ordered Mg0.25Zn0.75S0.75Se0.25 (Amm2); r2SCAN (remark: without LO-TO splitting); highest zone-center phonon frequency 357 cm-1
aluminum arsenide (P4_2/mnm); PBEsol (remark: without LO-TO splitting); highest zone-center phonon frequency 374 cm-1; vs experiment: AlAs (zinc blende, F-43m): highest zone-centre phonon 363 cm⁻¹ (Raman)
cotunnite hafnium oxide (Pnma), -2% uniaxial strain along [010]; PBEsol (remark: without LO-TO splitting); highest zone-center phonon frequency 696 cm-1; vs experiment: unstrained HfO2 (monoclinic, P21/c): highest zone-centre phonon 774 cm⁻¹ (highest Raman-active mode, Raman spectroscopy)
Hf2P2TeSe (Imm2); r2SCAN (remark: without LO-TO splitting); highest zone-center phonon frequency 319 cm-1
Co2FeAl intermetallic (Fm-3m), -3.6% uniaxial strain along [001], other dimensions held; EAM (force field) (remark: without LO-TO splitting); highest zone-center phonon frequency 358 cm-1
Ca5OSe4 (I-4m2), on the lattice of Cd5OSe4; r2SCAN (remark: without LO-TO splitting); highest zone-center phonon frequency 528 cm-1
ScZrNi2 intermetallic (P4/mmm); MACE-MPA-0 (machine-learned potential) (remark: without LO-TO splitting); highest zone-center phonon frequency 204 cm-1
CoNiCuAl3 (P3m1); EAM (force field) (remark: without LO-TO splitting); highest zone-center phonon frequency 297 cm-1
Au2Ge2BiSb (Pm), -0.5% uniaxial strain along [001]; r2SCAN (remark: without LO-TO splitting); highest zone-center phonon frequency 151 cm-1
GaPOS3 (P1), -2.4% uniaxial strain along [001]; PBEsol (remark: without LO-TO splitting); highest zone-center phonon frequency 944 cm-1
InGaSbN (P4/nmm); PET-MAD-S 1.6 (machine-learned potential) (remark: doubtful: it relaxed to a cell whose proportions differ from the given one's by over 8%; without LO-TO splitting); highest zone-center phonon frequency 552 cm-1
C2F6S (P2_1/m), at 1 GPa; r2SCAN+D3(BJ) (remark: without LO-TO splitting); highest zone-center phonon frequency 1832 cm-1
indium thallium aluminum antimonide In2TlAl2Sb5 (Imm2), at 6 GPa; PET-OMat-S (machine-learned potential) (remark: without LO-TO splitting); highest zone-center phonon frequency 341 cm-1
Ta3Pd2 intermetallic (I4/mmm); PET-MAD-S 1.6 (machine-learned potential) (remark: without LO-TO splitting); highest zone-center phonon frequency 177 cm-1
Y2AsBi (P4/nmm); r2SCAN (remark: without LO-TO splitting); highest zone-center phonon frequency 258 cm-1
RbIBr2 (R-3m); r2SCAN (remark: without LO-TO splitting); highest zone-center phonon frequency 161 cm-1
half-Heusler ScPdSb; r2SCAN (remark: without LO-TO splitting); highest zone-center phonon frequency 214 cm-1
InAlSb2 (P3m1); PET-OMAD-S (machine-learned potential) (remark: without LO-TO splitting); highest zone-center phonon frequency 296 cm-1
Zr3AgZn2 intermetallic (P4/mmm), +0.8% biaxial strain in the (001) plane; PBEsol (remark: without LO-TO splitting); highest zone-center phonon frequency 183 cm-1
LaPd4Zn intermetallic (Cmmm), -1.5% biaxial strain in the (100) plane; r2SCAN (remark: without LO-TO splitting); highest zone-center phonon frequency 256 cm-1
SrMg2Au intermetallic (Cmcm); r2SCAN (remark: without LO-TO splitting); highest zone-center phonon frequency 241 cm-1
SrHfF6 (R-3m); r2SCAN+D3(BJ)-ATM (remark: without LO-TO splitting); highest zone-center phonon frequency 625 cm-1
titanium gallium silicide Ti4GaSi (I422); MACE-MPA-0 (machine-learned potential) (remark: without LO-TO splitting); highest zone-center phonon frequency 287 cm-1
ordered Mg0.5Hg0.5S0.75Te0.25 (Cmmm); PET-OMat-S (machine-learned potential) (remark: without LO-TO splitting); highest zone-center phonon frequency 218 cm-1